## Ca1 N1 P1 [P21/m, monoclinic]
DFT-r2SCAN results
formation energy per atom: -1.01 eV/atom

## mercurous fluoride [I4/mmm, tetragonal]
r2SCAN+D4 results
average volume per atom: 18.1 A^3/atom
measured: volume 18.25 Å³/atom (diffraction)

## Ga1 Ta1 V1 [Imma, orthorhombic]
HSE12s results
bulk modulus B0: 201 GPa

## Ca4Ag3AuAs4 [Imm2]
DFT-PBEsol results
lowest zone-center optical phonon frequency (negative if imaginary): -45.51 cm^-1

## ordered Sn0.25Si0.75 [Cmcm, orthorhombic], -2.25% equibiaxial strain in (100), other strain components zero
TASK results
density of states within about 0.2 eV of the Fermi energy: 0.163 states/eV per atom

## Co2 Ga1 Li1 O4 [I-42m, tetragonal]
DFT-PBEsol results
lowest zone-center optical phonon frequency (negative if imaginary): 118.6 cm^-1

## Hf1 Se1 [I41md, tetragonal]
DFT-HSE06 results
computed energy gap: 0.17 eV

## Cu2 O4 Si1 [I-42d, tetragonal], +1.6% equibiaxial strain in (001), other strain components zero
LDA+U results
maximum local spin moment: 0.691 μ_B

## As1 Pd4 Sb3 Sr4 [Imm2, orthorhombic]
DFT-r2SCAN results
D_calc: 6.346 g/cm^3
nearest-neighbor distance averaged over all atoms: 2.812 Å
cell length a: 4.472 Å
b-axis lattice constant: 18.42 Å
unit-cell parameter c: 7.728 Å
mean Sb–neighbor distance (3 nearest neighbors): 2.604 Å

## Al3 Ga1 La1 [I4mm, tetragonal]
DFT-r2SCAN results
ρλ along the c-axis: 10.45 10⁻¹⁶ Ω m²

## Sc4Sb3Se [Pm-3m]
SevenNet-l3i5 (machine-learned potential) results
average volume per atom: 24.3 A^3/atom

## Cd1 Mg2 Te4 Zn1 [P-4m2, tetragonal]
WC results
elastic-constant Debye temperature TD: 171.3 K

## Al5 Si3 Sr2 [P-4m2, tetragonal], in the Sr2Ga3Al5 lattice
HISS results
remark: doubtful
density of states within about 0.2 eV of the Fermi energy: 0.339 states/eV per atom

## C3 Ti1 Zr5 [R3, rhombohedral], in the TiTa5C3 lattice
DFT-HSE06 results
density of states within about 0.2 eV of the Fermi energy: 0.431 states/eV per atom

## CdSiP2 [I-42d]
WC results
average volume per atom: 20.9 A^3/atom

## Cd1 Cl6 Cs1 Tl1 [P312, trigonal], under biaxial strain of -1.5% in the (0001) plane
DFT-r2SCAN results
strain along the (0001) plane normal: 1.941 %

## Ga2 In2 Se3 Te1 [Cm, monoclinic], under biaxial strain of -1% in the (100) plane
DFT (LDA) results
average volume per atom: 27.0 A^3/atom

## Sn2GeSiO8 [Cmmm]
DFT-PBEsol results
bulk modulus B0: 226 GPa

## F8 K1 Rb1 Sb2 [C2, monoclinic]
BEEF-vdW results
average volume per atom: 20.6 A^3/atom

## ordered SiSe0.5S1.5 [C2, monoclinic]
PET-OMAD-S (machine-learned potential) results
average volume per atom: 22.8 A^3/atom

## HfTaF6 [Fm-3m]
DFT (LDA) results
remark: doubtful: a missing or small moment may come from starting with too little spin, or none
formation energy per atom: -3.10 eV/atom

## Mg1 S5 Sr4 [I4/mmm, tetragonal]
WC results
formation energy per atom: -2.14 eV/atom

## Ag1 Mo1 Rh1 [Imm2, orthorhombic]
DFT-HSE06 results
computed energy gap: 0.00 eV

## C1 Ge7 [Amm2, orthorhombic]
DFT-PBEsol results
average volume per atom: 19.9 A^3/atom